Computed values

## Mo3NaS6 in P6_322
DFT-r2SCAN results
average volume per atom: 20.2 Å³/atom

## La4Pt3 in I-43d
DFT-PBE results
volumetric mass density: 9.79 g/cm³
energy relative to competing phases: 7 meV/atom
crystal binding energy relative to isolated atoms: 5.81 eV/atom
total density of states (TDOS) at E_F: 1.13 per eV per atom

## NaCl-type PSc
DFT-r2SCAN results
net spin moment: 0.00 Bohr magnetons per atom

## ordered Sr0.5Ca0.5F2 in R-3m
DFT-r2SCAN results
volumetric mass density: 3.81 g/cm³
energy relative to competing phases: 15 meV/atom
crystal binding energy relative to isolated atoms: 5.46 eV/atom

## BaAuH3 in P4/mbm
DFT-r2SCAN results
volumetric mass density: 7.91 g/cm³
energy relative to competing phases: 41 meV/atom
crystal binding energy relative to isolated atoms: 2.89 eV/atom
total density of states (TDOS) at E_F: 0.18 per eV per atom

## Br6Cs2Se in Fm-3m
r2SCAN+rVV10 results
volumetric mass density: 4.49 g/cm³
energy relative to competing phases: -103 meV/atom
crystal binding energy relative to isolated atoms: 2.57 eV/atom

## LaHgCd in P63/mmc
r2SCAN+rVV10 results
modulus of rigidity: 27 GPa
modulus of elasticity in tension: 69 GPa

## F6ScV in R-3
r2SCAN+U results
bulk elastic modulus: 16 GPa

## rock-salt FRb in Fm-3m
r2SCAN+rVV10 results
formation energy per atom: -2.92 eV/atom
experimental value: formation enthalpy = -131.9 kcal/mol, or -2.86 eV/atom (298 K)

## GeMnTa in P-62m
DFT-r2SCAN results
volumetric mass density: 11.42 g/cm³
energy relative to competing phases: -36 meV/atom
crystal binding energy relative to isolated atoms: 5.36 eV/atom
total density of states (TDOS) at E_F: 0.54 per eV per atom

## BeGeP2 in Pna2_1
DFT-r2SCAN results
net spin moment: 0.00 Bohr magnetons per atom

## F3Mn2O in Imma
r2SCAN+U results
net spin moment: 1.50 Bohr magnetons per atom

## Ge2Rh2Y in I4/mmm
DFT-PBE results
average volume per atom: 17.8 Å³/atom
experimental value: volume = 17.18 Å³/atom (diffraction)

## Mn4Rh4IrSb in R3m
r2SCAN+rVV10 results
net spin moment: 1.80 Bohr magnetons per atom

## Cs2NaP in P63/mmc
r2SCAN+rVV10 results
average volume per atom: 37.3 Å³/atom

## Ag2Se3Sn in Cc
DFT-HSE06 results
computed smallest valence-to-conduction band separation at the same k-point: 1.26 eV

## ordered TaSb0.25As0.75 in Pmm2
DFT-r2SCAN results
net spin moment: 0.00 Bohr magnetons per atom

## BBa2SbSe5 in C2/m
r2SCAN+rVV10 results
net spin moment: 0.00 Bohr magnetons per atom

## Ge3Mn4Ni9 in Pm-3m
r2SCAN+rVV10 results
site magnetic moment (max.): 3.65 Bohr magnetons
saturation magnetic polarisation J_s: 1.16 T
absolute spin polarisation at the Fermi level: 50 %
energy by which FM order is favored over the best competing order: 17 meV per magnetic atom

## γ-MnO2 in C2/m
r2SCAN+U results
volumetric mass density: 4.97 g/cm³
energy relative to competing phases: -68 meV/atom
experimental value: MnO2 (pyrolusite, P42/mnm): density = 5 g/cm³ (specific gravity)

## As2Cu4Sr in R-3m
DFT (LDA) results
formation energy per atom: -0.37 eV/atom

## BiNaO2 in Fdd2
DFT-HSE06 results
computed smallest valence-to-conduction band separation at the same k-point: 2.48 eV

## Li3VO4 in P-43m
DFT-r2SCAN results
volumetric mass density: 2.70 g/cm³
energy relative to competing phases: 25 meV/atom
crystal binding energy relative to isolated atoms: 5.12 eV/atom

## Au2F6Li in C2/c
DFT-r2SCAN results
formation energy per atom: -1.53 eV/atom